With r²SCAN+rVV10, we obtain for a sheet of MoCrO5S (Pm) (1 layer) (remark: doubtful) a theoretical band gap of 1.57 eV.

Calculations on a 2D slab of PbS (lead sulfide) with HSE06@PBE yield a theoretical band gap of 1.94 eV.

With HSE06@PBE, we obtain for wurtzite gallium phosphide(11-20) surface (d_slab = 7.8 Å) a theoretical band gap of 2.43 eV. In experiments on GaP (P63mc), the band gap is 2.19 eV (nanostructure, film, 10 K, photoluminescence excitation).

With DFT-r2SCAN, we obtain for a (11-20) slab of FePd (iron palladium) (R-3m) (d_slab = 5.4 Å) a theoretical band gap of 0.00 eV.

Calculations on thortveitite-type yttrium disilicate with DFT-PBEsol yield a theoretical band gap of 4.74 eV.

With LDA (VWN), we obtain for TiNbC2 (P4/mmm) a theoretical band gap of 0.00 eV.

With optB88-vdW, we obtain for Li2AgSn (Fm-3m) a theoretical band gap of 0.00 eV.

Calculations on the (10-10) surface of wurtzite MgTe (P63mc) (15.8 Å film) with DFT-PBE yield a theoretical band gap of 2.63 eV. In experiments on bulk MgTe (β, wurtzite, P63mc), the band gap is 3.49 eV (direct).

Calculations on the (001) surface of PdNi2 (C2/c) (10.5 Å film) with DFT-PBEsol yield a theoretical band gap of 0.00 eV.

With DFT-PBE, we obtain for wurtzite cadmium sulfide(11-20) surface (P63mc) (d_slab = 10.5 Å) a theoretical band gap of 1.71 eV. When bulk CdS (P63mc) is measured, the band gap is 2.5 eV (298 K).

Calculations on rock-salt NaCl (Fm-3m) with PBE0@PBE yield a theoretical band gap of 7.10 eV. When it is measured, the band gap is 8.5 eV (rock-salt, approximate).

Calculations on a sheet of Sb2TeS2 with HSE06+D3(BJ) yield a theoretical band gap of 1.12 eV.

Calculations on alpha-quartz germanium dioxide with WC yield a theoretical band gap of 3.31 eV. In experiments on GeO2 (P3121), the band gap is 6.6 eV (hexagonal, quartz type).

With DFT-HSE06, we obtain for a 2D slab of ordered Sn0.5Ge0.5Sb2Se4 (C2/m) (1L) a theoretical band gap of 0.81 eV.

With DFT-PBE, we obtain for rock-salt cesium chloride(001) surface (Fm-3m) (d_slab = 3.4 Å) a theoretical band gap of 4.37 eV. As measured, bulk CsCl (Pm-3m) has a band gap of 8.3 eV.

With vdW-DF-C09, we obtain for HfZr2N3(10-10) surface (P-3m1) (d_slab = 5.5 Å) a theoretical band gap of 0.00 eV.